DFT results

| Compound | Space group | System | Theory | Remark | Result | experimental value |
|---|---|---|---|---|---|---|
| RbTl2Bi | Fm-3m | +0.8% biaxial strain parallel to (001) | PBE | - | density 8.149 g/cm3; mean distance to the closest neighbouring atom 3.597 Å; d_min(Bi–first shell) 3.597 Å; maximum first-shell bond length around bismuth 3.597 Å; relative change in the (001) interplanar spacing -1.059 % | - |
| Ga2AlSb3 | P3m1 | - | PBEsol | - | density 5.103 g/cm3; mean distance to the closest neighbouring atom 2.651 Å; a 4.337 Å; length of lattice vector c 10.62 Å; mean distance between the antimony site and the 4 closest atoms 2.656 Å | - |
| ordered CdGa0.5In1.5O4 | R-3m | - | r²SCAN | - | density 6.811 g/cm3; mean distance to the closest neighbouring atom 2.102 Å; a 6.470 Å; length of lattice vector c 15.47 Å; mean distance between the cadmium site and the 4 closest atoms 2.200 Å | - |
| MnFe3 | Pm-3m | +1% biaxial strain parallel to (001) | PBEsol | doubtful | density 9.193 g/cm3; mean distance to the closest neighbouring atom 2.414 Å; d_min(Mn–first shell) 2.414 Å; maximum first-shell bond length around manganese 2.439 Å; relative change in the (001) interplanar spacing -1.160 % | - |
| ZrHfMoSi6 | P2 | - | PBEsol | - | density 6.564 g/cm3; mean distance to the closest neighbouring atom 2.577 Å; a 4.810 Å; unit cell dimension b 6.664 Å; length of lattice vector c 4.850 Å; lattice angle β of the conventional cell 119.6 degrees | - |
| cubic perovskite strontium tin oxide | - | - | PBEsol | - | density 6.292 g/cm3; mean distance to the closest neighbouring atom 2.200 Å; a 4.064 Å; mean distance between the tin site and the 6 closest atoms 2.032 Å | SrSnO3 (orthorhombic, Pnma): density = 6.56 g/cm³ (powder, X-ray density) |
| elemental antimony | Im-3m | - | PBE | - | density 7.455 g/cm3; mean distance to the closest neighbouring atom 3.278 Å; a 3.785 Å; shortest interatomic distance involving Sb 3.278 Å | Sb (A7, R-3m): density = 6.62 g/cm³ |
| cubic BaTiO3 | Pm-3m | +1.5% uniaxial strain along [001] | PBEsol | - | density 6.088 g/cm3; mean distance to the closest neighbouring atom 2.155 Å; d_min(Ba–first shell) 2.805 Å; maximum first-shell bond length around barium 2.832 Å; mean lateral strain ε_lat -0.373 % | unstrained BaTiO3 (cubic, Pm-3m): density = 6.017 g/cm³ (above 393 K) |
| Te2MoO9 | Cmmm | - | PBE | - | density 4.581 g/cm3; mean distance to the closest neighbouring atom 1.915 Å; a 7.319 Å; unit cell dimension b 12.83 Å; length of lattice vector c 3.823 Å; mean distance between the tellurium site and the 6 closest atoms 1.928 Å | - |
| platinum disulphide | P-3m1 | - | PBE+D3(BJ) | - | density 8.315 g/cm3; mean distance to the closest neighbouring atom 2.392 Å; a 3.579 Å; length of lattice vector c 4.665 Å; mean distance between the sulfur site and the 3 closest atoms 2.392 Å | density = 7.85 g/cm³ (hexagonal, 298 K), a = 3.537 Å (CdI2 type) |
| iron monoxide | Fm-3m | +1% biaxial strain parallel to (001) | LDA | - | density 6.502 g/cm3; mean distance to the closest neighbouring atom 2.063 Å; d_min(O–first shell) 2.063 Å; maximum first-shell bond length around oxygen 2.109 Å; relative change in the (001) interplanar spacing -1.222 % | unstrained FeO (wüstite, Fm-3m): density = 5.7 g/cm³ |
| pyrophanite (TiMnO3) | R-3 | - | PBE | not the ground state | density 4.558 g/cm3; mean distance to the closest neighbouring atom 1.938 Å; a 5.165 Å; length of lattice vector c 14.27 Å; mean distance between the manganese site and the 6 closest atoms 2.182 Å | density = 4.54 g/cm³ (298 K), a = 5.138, c = 14.282 Å (ilmenite, powder, 300 K, hexagonal setting, joint x-ray and neutron Rietveld refinement) |